[G₀W₀@r2SCAN] trigonal tellurium (P3₁21, No. 152), lattice parameters and atomic positions from r2SCAN+rVV10: calculated VBM–CBM gap = 0.51 eV [observed: band gap = 0.34 eV (300 K)]
[G₀W₀@r2SCAN, plus r2SCAN's shift by spin-orbit coupling] fersmite (calcium metaniobate), structure from r2SCAN relaxation: calculated direct band gap = 5.89 eV
[r2SCAN meta-GGA] rock-salt MgS (Fm-3m): cohesive energy (Ec) = 4.01 eV/atom [observed: cohesive energy = 185 kcal/mol (six-coordinate structure)]
[r2SCANh] stannite copper cadmium tin selenide (I4̄2m, No. 121): lattice parameter a = 5.850 Å, unit-cell parameter c = 11.439 Å [observed: a = 5.834, c = 11.404 Å (experimental column)]
[r2SCAN meta-GGA] Li₃NiCoMnO₆ (C2, No. 5) (remark: the highest of several in any direction; with HSE06's ε∞): νLO(Γ) = 704 1/cm
[HSEsol] chalcopyrite copper thiogallate (I4̄2d, No. 122) (remark: of the electrons alone, at long wavelengths): optical refractive index = 2.55, linear birefringence = 0.00313 [observed: refractive index = 2.67 (chalcopyrite), size of the birefringence = 0.0057 (ne < no)]
[r2SCAN+rVV10] AuBe5-type ZrNi₅ (F4̄3m, No. 216): spin moment per Zr atom = 0.11 Bohr magnetons, spin moment per Ni atom = 0.69 Bohr magnetons
[DFT (PBE)] fluorite-type AuGa₂: elastic stiffness constant C33 = 82.8 GPa, elastic stiffness constant C44 = 23.3 GPa, elastic stiffness constant C66 = 23.3 GPa
[vdW-DF-cx] H-form phosphorus(V) oxide: lattice parameter a = 10.252 Å, unit-cell parameter c = 13.675 Å [observed: a = 10.229, c = 13.526 Å (diffraction)]
[vdW-DF2] ReB4 (P63/mmc): atomic volume = 8.4 Å³/atom
[BLYP] Nd₄InSbS₉ (P4₃2₁2, No. 96): E_f = -1.56 eV/atom
[RPA] B33 HfPt (Cmcm, No. 63), structure from r2SCAN relaxation: E_f = -1.14 eV/atom [observed: formation enthalpy = -226 kJ/mol (experimental value quoted from Gachon et al.)]
[rev-vdW-DF2] Tl₂CdSnSe₄ (I4̄2m, No. 121): E_f = -0.45 eV/atom
[DFT (PBEsol)] tetragonal Ru₂Ge₃: calculated direct band gap = 0.34 eV [observed: band gap = 0.34 eV (tetragonal (high-temperature), high-temperature phase, from resistivity, resistivity vs temperature)]
[r2SCAN meta-GGA] LuNi₂B₂C (lutetium nickel borocarbide) (I4/mmm, No. 139): lattice parameter a = 3.439 Å, unit-cell parameter c = 10.551 Å [observed: a = 3.464, c = 10.631 Å (diffraction)]
[LAK] GaP (gallium monophosphide) (remark: without LO-TO splitting): maximum zone-center phonon frequency (no LO-TO splitting) = 351 1/cm [observed: highest zone-centre phonon = 366 cm⁻¹ (300 K, infrared reflectivity)]
[optB88-vdW] PtHg₂ (P4/mmm, No. 123): lattice parameter a = 4.811 Å, unit-cell parameter c = 2.987 Å [observed: a = 4.687, c = 2.913 Å (diffraction)]
[HLE17] Cs3Bi2Br9 (P-3m1), on the r2SCAN+rVV10 structure: calculated VBM–CBM gap = 3.03 eV [observed: optical gap = 2.6 eV (trigonal layered perovskite derivative, powder, UV-vis diffuse reflectance)]
[r2SCAN meta-GGA] aeschynite-type calcium metatantalate (remark: of the electrons alone, at long wavelengths): linear birefringence = 0.178
[HSE06 hybrid DFT] L12 ScRh₃: lattice parameter a = 3.883 Å [observed: a = 3.9 Å (Cu3Au type)]
[BLYP] CaIrO₃ (calcium iridate) (Cmcm, No. 63) (remark: in its own antiferromagnetic order): total magnetic moment per atom = 0.00 Bohr magnetons per atom [observed: saturation moment per atom = 0.008 μB (polycrystal, 5 K, SQUID magnetometry)]
[HSE06 hybrid DFT] antifluorite dirubidium sulfide (Fm3̄m, No. 225): calculated VBM–CBM gap = 2.89 eV
[r2SCAN+rVV10] Rb₃Nb₂AsSe₁₁ (Cc, No. 9): E_f = -0.87 eV/atom
[DFT (PBE)] PrLuSe₃ (Cmcm, No. 63): E_f = -1.85 eV/atom
[G₀W₀@r2SCAN] CsYHgSe₃ (Cmcm, No. 63), lattice parameters and atomic positions from r2SCAN+rVV10: calculated direct band gap = 2.88 eV [observed: band gap = 2.54 eV (orthorhombic, single crystal, (001) face, measured on (001) crystal face)]
[r2SCAN+rVV10] β-FeSe (P4/nmm): vL = 3.19 km/s, transverse sound speed cT = 1.90 km/s, θD = 216 K [observed: Debye temperature = 223 K (in the orthorhombic phase below about 90 K, from the low-temperature heat capacity, on a single crystal)]
[HSEsol] pyrite-type ruthenium oxide: elastic stiffness constant C33 = 484 GPa, elastic stiffness constant C44 = 199 GPa, elastic stiffness constant C66 = 199 GPa [observed: C44 = 144 GPa (cubic Pa-3, Brillouin scattering)]
[BEEF-vdW] spinel ZnCr2S4 (Fd-3m) (remark: without LO-TO splitting): maximum zone-center phonon frequency (no LO-TO splitting) = 361 1/cm
[revPBE] CrF₂ (chromous fluoride) (P2₁/c, No. 14): lattice parameter a = 3.952 Å, cell parameter along the b axis = 4.786 Å, unit-cell parameter c = 5.558 Å, ∠(a, c) = 118.70 degrees [observed: a = 3.513, b = 4.713, c = 5.565 Å (293 K, powder XRD, on the paper's own axes)]
[HSE06 hybrid DFT] SrGa₂O₄ (strontium gallate) (P2₁/c, No. 14): ε(0) = 10.1 [observed: static permittivity = 9.2 (ceramic, microwave frequency, sintered at 1275 C)]
[PBE0] orthorhombic palladium disulfide (Pbca, No. 61): lattice parameter a = 5.435 Å, cell parameter along the b axis = 5.527 Å, unit-cell parameter c = 8.741 Å [observed: a = 5.46, b = 5.541, c = 7.531 Å (powder, on the paper's own axes)]
[DFT (PBEsol)] α-elemental tin (Fd3̄m, No. 227): elastic stiffness constant C33 = 62.4 GPa, elastic stiffness constant C44 = 28.3 GPa, elastic stiffness constant C66 = 28.3 GPa [observed: C44 = 36.2 GPa (semiconducting form)]